- GeSi2C3 (space group P63mc): DFT (PBE) unit-cell parameter a 3.148 angstrom, lattice parameter c 15.45 angstrom, density 4.128 g/cc, avg. NN distance rNN 1.906 angstrom, distance from silicon to the closest atom in its first coordination shell 1.883 angstrom, maximum distance from Si to its first-shell neighbors 1.919 angstrom
- AlB4N5 (space group R3m): DFT (PBE) unit-cell parameter a 2.681 angstrom, lattice parameter c 33.03 angstrom, density 3.398 g/cc, avg. NN distance rNN 1.576 angstrom
- GeBi2Te4 (space group I-4m2): DFT (PBE) unit-cell parameter a 6.241 angstrom, lattice parameter c 12.29 angstrom, density 6.944 g/cc, avg. NN distance rNN 3.062 angstrom [observed: GeBi2Te4 (trigonal, R-3m): density = 7.512 g/cm³ (X-ray density)]
- MgGeO2 (space group P4mm, no. 99), external pressure of 1.5 GPa: rev-vdW-DF2 unit-cell parameter a 3.814 angstrom, lattice parameter c 11.22 angstrom, density 3.934 g/cc, avg. NN distance rNN 2.025 angstrom, distance from oxygen to the closest atom in its first coordination shell 1.932 angstrom, maximum distance from O to its first-shell neighbors 2.155 angstrom
- Pb2ScSbO6 (space group P4/mmm, no. 123), [110] axis strained uniaxially by -2%: DFT (PBEsol) unit-cell parameter a 5.678 angstrom, lattice parameter c 4.089 angstrom, density 8.531 g/cc, avg. NN distance rNN 2.150 angstrom, distance from scandium to the closest atom in its first coordination shell 2.037 angstrom, maximum distance from Sc to its first-shell neighbors 2.106 angstrom
- WNb3HfC5 (space group R3m, no. 160), (0001) plane strained biaxially by -0.5%: DFT (PBEsol) unit-cell parameter a 3.137 angstrom, lattice parameter c 38.65 angstrom, density 10.60 g/cc, avg. NN distance rNN 2.209 angstrom, distance from carbon to the closest atom in its first coordination shell 2.165 angstrom, maximum distance from C to its first-shell neighbors 2.272 angstrom
- CaH2 (space group Fm-3m), at 3 GPa: DFT (PBEsol) unit-cell parameter a 5.265 angstrom, density 1.916 g/cc, avg. NN distance rNN 2.280 angstrom, distance from hydrogen to the closest atom in its first coordination shell 2.280 angstrom, maximum distance from H to its first-shell neighbors 2.280 angstrom, change in cell volume -5.636 % [observed: CaH2 (distorted PbCl2 type, Pnma) at ambient pressure: density = 1.9 g/cm³]
- Sr2SnZrO6 (space group Pmm2), at 4 GPa: DFT (PBEsol) unit-cell parameter a 4.075 angstrom, b-axis lattice constant 8.093 angstrom, lattice parameter c 4.081 angstrom, density 5.936 g/cc, avg. NN distance rNN 2.176 angstrom, distance from tin to the closest atom in its first coordination shell 2.002 angstrom
- Cu2Nd2Mg (space group P4/mbm, no. 127), (001) plane strained biaxially by -0.8%: DFT (PBEsol) unit-cell parameter a 7.501 angstrom, lattice parameter c 3.927 angstrom, density 6.612 g/cc, avg. NN distance rNN 2.797 angstrom, distance from neodymium to the closest atom in its first coordination shell 2.942 angstrom, maximum distance from Nd to its first-shell neighbors 2.976 angstrom [observed: unstrained Cu2Nd2Mg (P4/mbm): a = 7.783, c = 3.84 Å (diffraction)]
- 14H-SiC: DFT (PBEsol) unit-cell parameter a 3.085 angstrom, lattice parameter c 35.31 angstrom, density 3.204 g/cc, avg. NN distance rNN 1.889 angstrom, distance from silicon to the closest atom in its first coordination shell 1.888 angstrom, maximum distance from Si to its first-shell neighbors 1.897 angstrom [observed: a = 3.08, c = 35.277 Å (diffraction); SiC (6H, P63mc): density = 3.22 g/cm³ (ceramic, 298 K, hot-pressed SiC-N grade, minor sintering additives, about 0.6 wt% O)]
- ReWO6 (space group P4/mmm, no. 123), external pressure of 5 GPa: DFT (PBE) unit-cell parameter a 3.788 angstrom, lattice parameter c 7.579 angstrom, density 7.117 g/cc, avg. NN distance rNN 1.887 angstrom, distance from tungsten to the closest atom in its first coordination shell 1.894 angstrom, maximum distance from W to its first-shell neighbors 1.915 angstrom
- SnMoSe4, sheet, +1.6% uniaxial strain in its plane, at right angles to a shortest lattice vector: DFT (PBE) unit-cell parameter a 3.421 angstrom, b-axis lattice constant 6.795 angstrom, avg. NN distance rNN 2.595 angstrom, thickness t measured between outermost atomic centres 3.358 angstrom, distance from selenium to the closest atom in its first coordination shell 2.529 angstrom, maximum distance from Se to its first-shell neighbors 2.869 angstrom
- FeMnC2O6 (space group R-3, no. 148): DFT (PBEsol) unit-cell parameter a 4.699 angstrom, lattice parameter c 15.17 angstrom, density 3.962 g/cc, avg. NN distance rNN 1.460 angstrom
- NbRuSr2O6 (space group P4/mmm, no. 123): DFT (PBE) unit-cell parameter a 4.032 angstrom, lattice parameter c 7.976 angstrom, density 5.958 g/cc, avg. NN distance rNN 2.137 angstrom
- ordered SrHf0.5Zr0.5O3 (space group Pmm2, no. 25), external pressure of 12 GPa: DFT (PBEsol) unit-cell parameter a 4.021 angstrom, b-axis lattice constant 8.053 angstrom, lattice parameter c 4.045 angstrom, density 6.857 g/cc, avg. NN distance rNN 2.136 angstrom, distance from oxygen to the closest atom in its first coordination shell 1.980 angstrom
- ordered Ga0.5Al0.5Sb (space group R3m, no. 160): DFT-LDA unit-cell parameter a 4.295 angstrom, lattice parameter c 21.03 angstrom, density 5.045 g/cc, avg. NN distance rNN 2.625 angstrom, distance from aluminum to the closest atom in its first coordination shell 2.631 angstrom, maximum distance from Al to its first-shell neighbors 2.642 angstrom
- Mn2Sr2O5 (space group Pbam, no. 55), (010) plane strained biaxially by -1.5%: r2SCAN meta-GGA (remark: not the ground state) unit-cell parameter a 5.446 angstrom, b-axis lattice constant 11.01 angstrom, lattice parameter c 3.749 angstrom, density 5.395 g/cc, avg. NN distance rNN 2.058 angstrom, distance from oxygen to the closest atom in its first coordination shell 1.888 angstrom [observed: Mn2Sr2O5 (Pbam): a = 5.523, b = 10.761, c = 3.811 Å (diffraction, on the paper's own axes)]
- 1H-AlCaSi: DFT (PBE) unit-cell parameter a 4.205 angstrom, lattice parameter c 4.371 angstrom, density 2.360 g/cc, avg. NN distance rNN 2.708 angstrom, distance from calcium to the closest atom in its first coordination shell 3.267 angstrom, maximum distance from Ca to its first-shell neighbors 3.267 angstrom [observed: a = 4.196, c = 4.414 Å (hexagonal 1H, flat AlSi planes, single crystal, synchrotron x-ray and neutron diffraction)]
- GaBP2 (space group R3m, no. 160), (0001) plane strained biaxially by -1.6%: DFT (PBE) unit-cell parameter a 3.489 angstrom, lattice parameter c 17.83 angstrom, density 3.777 g/cc, avg. NN distance rNN 2.072 angstrom, distance from gallium to the closest atom in its first coordination shell 2.253 angstrom, maximum distance from Ga to its first-shell neighbors 2.357 angstrom
- Tm2Mn12P7 (space group P-6): DFT (PBE) unit-cell parameter a 9.256 angstrom, lattice parameter c 3.581 angstrom
- NbRuN2 (space group P4/mmm, no. 123), external pressure of 12 GPa: DFT (PBE) unit-cell parameter a 3.067 angstrom, lattice parameter c 4.270 angstrom, density 9.175 g/cc, avg. NN distance rNN 2.135 angstrom, distance from ruthenium to the closest atom in its first coordination shell 2.135 angstrom, maximum distance from Ru to its first-shell neighbors 2.169 angstrom
- Ni2PCl (space group P-4m2, no. 115), (001) plane strained biaxially by +3%: DFT (PBE) unit-cell parameter a 3.202 angstrom, lattice parameter c 6.455 angstrom, density 4.611 g/cc, avg. NN distance rNN 2.225 angstrom, distance from chlorine to the closest atom in its first coordination shell 2.376 angstrom, maximum distance from Cl to its first-shell neighbors 2.376 angstrom
- Al2CuTi3 (space group P2/m, no. 10), (001) plane strained biaxially by +1%: DFT (PBE) unit-cell parameter a 4.875 angstrom, b-axis lattice constant 2.889 angstrom, lattice parameter c 6.740 angstrom, density 4.569 g/cc, avg. NN distance rNN 2.696 angstrom, distance from titanium to the closest atom in its first coordination shell 2.710 angstrom
- AlCo2CuO4 (space group C2/m, no. 12), external pressure of 6 GPa: DFT (PBE) unit-cell parameter a 11.62 angstrom, b-axis lattice constant 2.842 angstrom, lattice parameter c 4.900 angstrom, density 5.645 g/cc, avg. NN distance rNN 1.887 angstrom, change in cell volume -3.242 %
- V4CoMnO8 (space group I-4, no. 82): PBE+U unit-cell parameter a 6.130 angstrom, lattice parameter c 8.515 angstrom
- trirutile Ta2CoO6: DFT (PBEsol) unit-cell parameter a 4.753 angstrom, lattice parameter c 9.003 angstrom, density 8.438 g/cc, avg. NN distance rNN 1.990 angstrom, distance from oxygen to the closest atom in its first coordination shell 1.972 angstrom, maximum distance from O to its first-shell neighbors 2.078 angstrom [observed: a = 4.73, c = 9.16 Å (trirutile)]
- HBr phase III: rev-vdW-DF2 (remark: doubtful) unit-cell parameter a 6.336 angstrom [observed: a = 6.12, b = 5.44, c = 5.614 Å (diffraction, on the paper's own axes)]
- Nb5CrRu10C4 (space group P4/m): DFT (PBE) unit-cell parameter a 9.541 angstrom, lattice parameter c 2.889 angstrom
- InGa2N3 (space group P3m1), +1.2% uniaxial strain along [1-100]: DFT (PBEsol) unit-cell parameter a 3.316 angstrom, lattice parameter c 8.114 angstrom, density 6.419 g/cc, avg. NN distance rNN 1.969 angstrom, distance from nitrogen to the closest atom in its first coordination shell 1.917 angstrom, maximum distance from N to its first-shell neighbors 2.166 angstrom
- VInBa2O6 (space group P4/mmm, no. 123): r2SCAN meta-GGA unit-cell parameter a 4.082 angstrom, lattice parameter c 8.206 angstrom, density 6.515 g/cc, avg. NN distance rNN 2.134 angstrom
- Pb4C3Ge (space group Amm2, no. 38), [001] axis strained uniaxially by +1%: DFT (PBEsol) unit-cell parameter a 3.826 angstrom, b-axis lattice constant 7.926 angstrom, lattice parameter c 11.41 angstrom, density 8.997 g/cc, avg. NN distance rNN 2.356 angstrom, distance from germanium to the closest atom in its first coordination shell 2.600 angstrom
- ordered CaSn0.5Ge0.5F4 (space group P4mm, no. 99), external pressure of 1 GPa: r2SCAN+rVV10 unit-cell parameter a 4.103 angstrom, lattice parameter c 9.550 angstrom, density 4.375 g/cc, avg. NN distance rNN 2.150 angstrom, distance from tin to the closest atom in its first coordination shell 2.105 angstrom, maximum distance from Sn to its first-shell neighbors 2.197 angstrom